Ga4PAs3 in Amm2 by GFN1-xTB (tight binding) => atomic volume 23.6 A^3/atom
LiLa2TaO6 in #14, (001) plane strained biaxially by +1% by PET-MAD-S 1.6 (machine-learned potential) => atomic volume 12.9 A^3/atom
W2Mo2SSe7 in P3m1, -0.5% biaxial strain in the (0001) plane by PBE+D3(BJ) => a 3.246 Å, cell parameter along the c axis 25.41 Å, density ρ 8.195 g/cc, mean NN distance 2.508 Å, shortest W–neighbor distance in the first coordination shell 2.419 Å, longest W bond length in the first coordination shell 2.537 Å
TiSi in #129 by SCAN (remark: doubtful) => avg. Fermi velocity vF 2.892 10⁵ m/s
MgPb2S2Se in #44, +1.5% (100) biaxial strain, out-of-plane dimension fixed by PBE => strain energy 3.844 meV/atom, mean in-plane stress σ∥ (positive = tensile) 1.714 GPa
Sr2CdTeO6 in C2/m by PBE => CBM effective mass 0.38 m₀
Ga5AlSb6 in #157 by HSE06@PBE => theoretical E_gap 0.71 eV
Ga2NP in #156 by PBE => atomic volume 16.1 A^3/atom
Zr4Co7Ge6 in #229 by PBEsol => atomic volume 13.9 A^3/atom
Au2WS4 in #111 by GW (G0W0 from PBEsol) => theoretical E_gap 1.31 eV
Ta2W2CN3 in #44, +2.4% [100] uniaxial strain by SCAN => density of electronic states g(E) within roughly 0.2 eV on either side of the Fermi level 0.233 states/eV per atom
LiNiO2 in #70 by PBEsol => atomic volume 8.3 A^3/atom
Na2AgAl3O6 in #15 by PBEsol => transverse sound velocity vt of the polycrystalline aggregate 3.904 km s⁻¹, θD from elastic constants 604.7 K
AuGaSe2 in #156 by MACE-MPA-0 (machine-learned potential) => bulk modulus B 46 GPa
Ca2TeSe in #123 by MACE-MPA-0 (machine-learned potential) => enthalpy of formation -1.83 eV atom⁻¹
La3Tl in Pm-3m, +0.5% biaxial strain in the (001) plane by PBEsol => density ρ 8.371 g/cc, mean NN distance 3.512 Å, shortest La–neighbor distance in the first coordination shell 3.512 Å, longest La bond length in the first coordination shell 3.531 Å, strain perpendicular to the (001) plane -0.589 %
LiGd2ZnIn2 in P-6m2 by PET-OMat-S (machine-learned potential) => enthalpy of formation -0.39 eV atom⁻¹
NaNbO3 in #161, -0.75% [0001] uniaxial strain by PBE => theoretical E_gap 2.84 eV; vs observed: unstrained NaNbO3 (Pbcm): band gap 3.26 eV
W4GaS8 in #216, (001) plane strained biaxially by -0.75% by PBE => theoretical E_gap 0.00 eV
HfSiSe in #129, in the HfSiTe lattice by PBE => density of electronic states g(E) within roughly 0.2 eV on either side of the Fermi level 0.159 states/eV per atom
MoWS4 in #187 by r2SCAN => theoretical min. direct gap 1.706 eV; vs observed: MoWS4 (alloy, P63/mmc): smallest direct gap 1.92 eV (80 K, reflectance)
NiCuZn2 in Pmmm, +1.2% biaxial strain in the (010) plane by PBE => longest Cu bond length in the first coordination shell 2.749 Å, strain perpendicular to the (010) plane -1.875 %
rammelsbergite (NiAs2) in Pnnm by PET-OMat-S (machine-learned potential) => minimum optical phonon frequency ω_min at the Γ point (imaginary modes negative) 123.1 cm⁻¹
SnSe2, sheet by PBE0@PBE => theoretical min. direct gap 2.492 eV
La2Co2O3Se2 in I4/mmm, spins ferromagnetic by PBEsol (remark: doubtful) => density of electronic states g(E) within roughly 0.2 eV on either side of the Fermi level 0.609 states/eV per atom, spin polarisation in the vicinity of the Fermi level -28.38 %
InGaY2N4 in #6 by r2SCAN (remark: doubtful) => harmonic average of the effective mass of holes over crystal directions 1.899 m₀
Ba2SrTi3O9 in Cmmm by PBE => CBM effective mass 0.58 m₀
In2ClBr, two-dimensional crystal, ε_biax = +1% in plane by PBEsol (remark: doubtful) => CBM depth below vacuum 2.75 eV
brownmillerite-type Sr2In2O5, +0.8% [100] uniaxial strain by PBE (remark: doubtful) => harmonic average of the effective mass of holes over crystal directions 0.781 m₀
HfPdSe4 in P2/m, +3% biaxial strain in the (100) plane by LDA (remark: doubtful) => density of electronic states g(E) within roughly 0.2 eV on either side of the Fermi level 0.278 states/eV per atom
MgCd3Zn2S6 in #156, (0001) plane strained biaxially by +2% by PBE => CBM effective mass 0.16 m₀
BaSrAl2As2 in #6 by MACE-MPA-0 (machine-learned potential) => bulk modulus B 43 GPa